Within DFT (r2SCAN), MgBeCd4Zn2Te8 (Cm) is found to have an atomic volume of 32 Å^3/atom. Sc2InN (Cmcm) was studied in PET-OMAD-S (machine-learned potential), where its atomic volume equals 16 Å^3/atom. Within DFT (r2SCAN), Al<sub>2</sub>SiSe (#122) is found to have an atomic volume of 23 Å^3/atom. When PdRb2H4 (P42/mnm) is measured, the volume is 20.60 Å³/atom (diffraction). Within DFT (r2SCAN), PdRb<sub>2</sub>H<sub>4</sub> (#139) is found to have an atomic volume of 21 Å^3/atom.